Computed values

CdMg4S4Te (R3m) by PBE => cell volume per atom 25.5 Å³ per atom
NbNiSi (P42/mmc) by PBE => cell volume per atom 15.7 Å³ per atom
AgLaNCl (R3m, #160), +2% (0001) biaxial strain by LDA => cell volume per atom 19.5 Å³ per atom
Li$_4$Fe$_3$NiO$_8$ (R-3m, #166) by PBEsol => cell volume per atom 8.1 Å³ per atom
InH$_2$F (P4/mmm, #123) by r²SCAN => cell volume per atom 15.1 Å³ per atom
Pb$_2$HfTiO$_6$ (Amm2, #38) by AM05 (remark: doubtful) => cell volume per atom 13.3 Å³ per atom
Nb$_3$ZrN$_4$ (C2/m, #12) by r²SCAN => cell volume per atom 11.1 Å³ per atom
CuCd$_2$ZnO$_4$ (P3m1, #156) by PBEsol => cell volume per atom 13.6 Å³ per atom
InAuO (Cmme, #67) by PBEsol => cell volume per atom 19.7 Å³ per atom
IrPt$_3$Ge$_2$Si$_2$ (Pm, #6), +2% (001) biaxial strain by rev-vdW-DF2 => cell volume per atom 16.2 Å³ per atom
Pt$_6$Au$_5$Zn (P-6m2, #187), -1.6% (10-10) biaxial strain by PET-MAD-S 1.6 (machine-learned potential) => cell volume per atom 15.9 Å³ per atom
CsCl-type LaAg (Pm-3m, #221) by PET-MAD-S 1.6 (machine-learned potential) => cell volume per atom 27.3 Å³ per atom [lab value: volume = 26.58 Å³/atom (diffraction)]